1. AgAsBa [P63/mmc, no. 194], +3% (10-10) biaxial strain: HSEsol calculated band gap 0.27 eV
2. cubic caesium germanium iodide: LDA formation energy -1.29 eV per atom
3. Co3GeNiSi3 [Pm, no. 6]: PBEsol volume 11.8 Å³ per atom
4. BiCa2O6Ta [I4/m, no. 87], external pressure of 5 GPa: PBEsol calculated band gap 2.37 eV
5. In3AlO6 [R3]: PBE static dielectric constant 13.8
6. As2PPd4SbSr2 [P4mm, no. 99], +2.4% (100) biaxial strain: revPBE density of states within about 0.2 eV of the Fermi level 0.446 states/eV per atom
7. MoS8WZr2 [P3m1, no. 156]: LDA (remark: doubtful: it includes the strain energy of another functional's geometry) formation energy -1.30 eV per atom
8. N3Ru2Ta [P-3m1, no. 164], external pressure of 9 GPa: PBE (remark: doubtful) density of states within about 0.2 eV of the Fermi level 0.301 states/eV per atom
9. Hf3N6TiZr2 [Cm, no. 8], uniaxially strained by -0.5% along [100]: MACE-MPA-0 (machine-learned potential) volume 11.5 Å³ per atom
10. cesium bismuth bromide [P-3m1, no. 164]: PBEsol electron effective mass 0.36 electron masses
11. K2S6Sb2Ti [P-3, no. 147]: PBEsol (remark: without LO-TO splitting) highest zone-center phonon 310 cm⁻¹
12. In3N7Sc4 [C2/m, no. 12], uniaxially strained by -2% along [010]: PBE lowest optical phonon at the zone centre (negative if imaginary) 122.2 cm⁻¹, mean electronic relative permittivity 9.594, long-wavelength refractive index (mean over directions) 3.097
13. Sn11Si [Cm]: r²SCAN calculated band gap 0.00 eV
14. epsilon-iron monosilicide [P213, no. 198], uniaxially strained by -3% along [111]: SevenNet-0 (machine-learned potential) lowest optical phonon at the zone centre (negative if imaginary) 104.3 cm⁻¹
15. Cu2GaInO4 [Pmma, no. 51], uniaxially strained by +1.5% along [001]: LDA (remark: doubtful: the gap is so narrow that the bands may be crossed or inverted) calculated band gap 0.14 eV
16. LaSr [Cmmm, no. 65]: PBEsol volume 41.3 Å³ per atom
17. C6Hf5Nb [C2/m, no. 12], +1% (001) biaxial strain: PBE density of states within about 0.4 eV of the Fermi level 0.187 states/eV per atom, energy relative to the unstrained cell 4.125 meV/atom, mean in-plane stress, positive in tension 5.369 GPa
18. Hf2NiPtSi2 [P21/m, no. 11]: PBEsol density 12.31 g/cm³, mean distance to the nearest neighbour 2.478 Å, lattice constant a 6.446 Å, lattice constant b 3.815 Å, lattice constant c 7.318 Å, β of the conventional cell 90.78 °
19. cubic perovskite lead titanium oxide, in the unit cell of BaTiO3: PW91 calculated band gap 1.71 eV
20. wurtzite InN [P63mc]: HSEsol calculated smallest direct gap 0.685 eV; vs experimental value: band gap = 0.7 eV (approximate)
21. L11 CuPt: PBEsol (remark: doubtful) density of states within about 0.2 eV of the Fermi level 0.424 states/eV per atom
22. cupric sulfide [P42/mmc, no. 131], uniaxial strain ∥ [100]: +1.6%, transverse dimensions constant: PBEsol density of states within about 0.2 eV of the Fermi level 0.383 states/eV per atom, mean Fermi velocity 6.342 10⁵ m/s, energy relative to the unstrained cell 0.856 meV/atom
23. MnB2 [P6/mmm], -3% biaxial strain in the (0001) plane: AM05 density of states within about 0.4 eV of the Fermi level 0.296 states/eV per atom, largest spin moment on one atom 2.029 μB, energy relative to the unstrained cell 26.50 meV/atom, mean in-plane stress, positive in tension -19.36 GPa; vs experimental value: unstrained MnB2 (P6/mmm): ordered moment = 2.6 μB (for Mn, 77 K)
24. SC16 gallium(III) arsenide, +3% (111) biaxial strain: MACE-MPA-0+D3(BJ) (machine-learned potential) volume 21.9 Å³ per atom; vs experimental value: unstrained GaAs (F-43m): volume = 22.59 Å³/atom (diffraction)
25. β-AgVO3 [Cm]: r²SCAN largest spin moment on one atom 0.000 μB
26. Cd2SnO4 [Fd-3m]: LDA (remark: doubtful: it includes the strain energy of another functional's geometry) energy relative to the Pbam structure 128.5 meV/atom
27. N2O8Zn3 [P21/c, no. 14]: MACE-MPA-0 (machine-learned potential) lowest optical phonon at the zone centre (negative if imaginary) 10.99 cm⁻¹
28. ordered ZrS1.25Se0.75, 2D slab, biaxial in-plane strain ε = +0.8%: LDA hole mass (harmonic mean over directions) 0.205 m_e
29. AgI2Tl [I4/mcm, no. 140]: SevenNet-0 (machine-learned potential) volume 35.6 Å³ per atom; vs experimental value: volume = 33.30 Å³/atom (diffraction)
30. Sr2HfSnO6 [P4/mbm]: HSE06@PBE calculated band gap 4.66 eV
31. scandium diiodide [Fm-3m, no. 225]: PBEsol density 5.258 g/cm³, mean distance to the nearest neighbour 3.129 Å, lattice constant a 7.227 Å, mean distance from the I site to its 4 nearest neighbours 3.129 Å
32. LaPPb [P-6m2, no. 187]: AM05 formation energy -0.53 eV per atom